Task: estimate the PBEsol+D3 result for KNaCu2Te2 (P-3m1) (remark: doubtful: it includes the strain energy of another functional's geometry).
Answer: formation energy from the elements -0.44 eV per atom

Q: What does hybrid DFT (HSE06) give for InGaY2N4 (R3m) (+2.4% uniaxial strain along [11-20])?
A: The computed energy band gap is 1.63 eV.

Q: What does optB86b-vdW give for Sr2Fe2OS2Cl2 (I4/mmm)?
A: The magnetization M is 0.89 μ_B/atom.

When BN (hexagonal (h-BN), P63/mmc) is measured, the smallest direct gap is 6.4 eV (film, 300 K, photocurrent spectroscopy).
Q: What does evGW@r2SCAN give for h-BN (+3% shear strain between [0001] and [1-100])?
A: The computed min. direct gap is 7.193 eV.

Task: estimate the DFT (r2SCAN) result for ferroelectric LiTaO3 (R3c) (+1.6% biaxial strain in the (10-10) plane).
Answer: E_strained − E_unstrained 5.019 meV atom⁻¹ and mean in-plane stress σ_∥ (positive = tensile) 4.679 GPa

Q: What does DFT (PBEsol) give for Cd2Be2SeTe3 (P3m1)?
A: The lowest optical-branch frequency at the BZ center (negative for an imaginary mode) is 28.59 cm⁻¹.

Q: What does DFT (r2SCAN) give for HfZrCuIn (I4/mmm) (at 15 GPa)?
A: The electronic density of states near the Fermi level (within about 0.2 eV) is 0.522 states/eV per atom.

Task: estimate the DFT-LDA result for NaCd2InS4 (I-42m).
Answer: formation energy from the elements -0.79 eV per atom

Task: estimate the DFT (PBEsol) result for Ti2PtN (R-3m).
Answer: volume per atom 12.4 Å³/atom

Task: estimate the PET-MAD-S 1.6 (machine-learned potential) result for MgCdSi2As4 (I-4).
Answer: formation energy from the elements -0.30 eV per atom

Task: estimate the hybrid DFT (HSE06) result for MgPbCdSnTe4 (P2/m).
Answer: enthalpy of mixing ΔH_mix from the P2/m end members Pb2CdSnTe4 and Mg2CdSnTe4 8.674 meV atom⁻¹

Task: estimate the DFT-LDA result for ScBi2O4Br (P4/mmm).
Answer: computed energy band gap 1.38 eV

Q: What does TM give for rhombohedral BiAlO3 (R3c) (+1.6% biaxial strain in the (11-20) plane)?
A: The volume per atom is 11.2 Å³/atom.

Task: estimate the hybrid DFT (HSE06) result for VNi5 (Cmmm).
Answer: volume per atom 10.7 Å³/atom

Task: estimate the DD-RSH-CAM result for BeZn3SeTeS2 (Pmm2).
Answer: computed min. direct gap 2.454 eV

Q: What does hybrid DFT (HSE06) give for Y2GaSi (Pm)?
A: The volume per atom is 22.8 Å³/atom.